* CsNbCl6 [R-3], at 4 GPa: r2SCAN (remark: without LO-TO splitting) top optical phonon 382 cm-1
* zinc-blende ZnS [F-43m], -2% uniaxial strain along [001]: PBEsol (remark: without LO-TO splitting) top optical phonon 284 cm-1; vs experimental value: unstrained ZnS (F-43m): highest zone-centre phonon = 278 cm⁻¹ (at 16 K, by Raman scattering)
* monoclinic KRbMg3GeP4 [P2, #3], uniaxial [001] strain of +2.4%, laterally clamped: r2SCAN (remark: without LO-TO splitting) top optical phonon 379 cm-1
* orthorhombic BaNi2Si [Pmmn, #59]: HSE06 (remark: without LO-TO splitting) top optical phonon 368 cm-1
* rhombohedral NbIr3Si4 [R3, #146]: PBEsol (remark: without LO-TO splitting) top optical phonon 429 cm-1
* orthorhombic V5Pd [Cmmm, #65], -0.75% axial strain in the [001] direction: MEAM (force field) (remark: doubtful: it relaxed to a cell whose proportions differ from the given one's by over 8%; without LO-TO splitting) top optical phonon 288 cm-1
* Ti2FeSn3 [Cmmm]: SevenNet-0 (machine-learned potential) (remark: not the ground state; without LO-TO splitting) top optical phonon 250 cm-1
* pyrite-type PbO2 [Pa-3], +1.5% shear strain between [110] and [001]: r2SCAN (remark: without LO-TO splitting) top optical phonon 556 cm-1; vs experimental value: unstrained PbO2 (P42/mnm): highest zone-centre phonon = 653 cm⁻¹ (Raman)
* rhombohedral cesium hexafluoroaurate (CsAuF6) [R-3m, #166], (0001) in-plane biaxial strain of +0.5%: HSE06 (remark: without LO-TO splitting) top optical phonon 641 cm-1; vs experimental value: unstrained CsAuF6 (R-3): highest zone-centre phonon = 640 cm⁻¹ (powder, infrared absorption)
* rhombohedral Hg4ZnSeTe4 [R3m, #160]: Stillinger-Weber (force field) (remark: without LO-TO splitting) top optical phonon 264 cm-1
* Nb3Rh [Pm-3n], +1.5% biaxial strain in the (001) plane: PET-MAD-S 1.6 (machine-learned potential) (remark: without LO-TO splitting) top optical phonon 289 cm-1
* rhombohedral K2LiSb [R3m, #160]: optB88-vdW (remark: without LO-TO splitting) top optical phonon 264 cm-1
* tetragonal ordered Mg0.2Zn0.8Te [I-4m2, #119]: r²SCAN+D4 (remark: without LO-TO splitting) top optical phonon 302 cm-1
* monoclinic Ag2CdGeS3Se [Cm, #8]: r2SCAN (remark: without LO-TO splitting) top optical phonon 366 cm-1
* RuAl2 [I4/mmm], +2.25% uniaxial strain along [001], other dimensions held: r2SCAN (remark: without LO-TO splitting) top optical phonon 438 cm-1
* ZrCu2Sn [Fm-3m]: HSE12 (remark: without LO-TO splitting) top optical phonon 186 cm-1
* hexagonal LaAu4Sn [P6/mmm, #191]: PET-OMat-S (machine-learned potential) (remark: without LO-TO splitting) top optical phonon 129 cm-1
* rhombohedral SrIrCuZn [R3m, #160], -1% axial strain in the [1-100] direction: PBEsol (remark: without LO-TO splitting) top optical phonon 253 cm-1
* Cu2HgSiSTe2Se [Cm], +1.2% shear strain between [001] and [010]: r2SCAN (remark: without LO-TO splitting) top optical phonon 470 cm-1
* tetragonal Ta4FeCo [I422, #97]: SevenNet-0 (machine-learned potential) (remark: without LO-TO splitting) top optical phonon 239 cm-1
* Au5Sn [R32], at 5 GPa: PBEsol (remark: without LO-TO splitting) top optical phonon 155 cm-1
* tetragonal SrTiPt2Ga [I-4m2, #119], (001) in-plane biaxial strain of -0.5%: HISS (remark: without LO-TO splitting) top optical phonon 244 cm-1
* orthorhombic AlB2N3 [Imm2, #44], -0.5% axial strain in the [010] direction: PBEsol (remark: without LO-TO splitting) top optical phonon 945 cm-1
* Be2Zn [Fd-3m]: HSE06 (remark: without LO-TO splitting) top optical phonon 751 cm-1
* cubic CaMgAg4 [F-43m, #216]: MACE-MPA-0 (machine-learned potential) (remark: without LO-TO splitting) top optical phonon 192 cm-1
* tetragonal Pt2NiAl [P4/mmm, #123]: r2SCAN (remark: without LO-TO splitting) top optical phonon 278 cm-1
* monoclinic ScInAl2N4 [P2/m, #10]: PBEsol (remark: without LO-TO splitting) top optical phonon 657 cm-1
* rhombohedral lanthanum(III) telluride (La2Te3) [R-3c, #167]: r2SCAN (remark: without LO-TO splitting) top optical phonon 137 cm-1
* tetragonal In4RhCu [I422, #97]: HSEsol (remark: without LO-TO splitting) top optical phonon 218 cm-1
* hexagonal ScRh3B2 [P6/mmm, #191], +1.5% shear deformation between [0001] and [1-100]: r2SCAN (remark: without LO-TO splitting) top optical phonon 640 cm-1
* monoclinic ordered HfS1.5Se0.5 [Pm, #6]: r²SCAN+D3(BJ) (remark: without LO-TO splitting) top optical phonon 326 cm-1
* tetragonal Sr5CaMg2Ag4 [I4/mmm, #139], in the BaSr5Mg2Ag4 lattice: r2SCAN (remark: without LO-TO splitting) top optical phonon 158 cm-1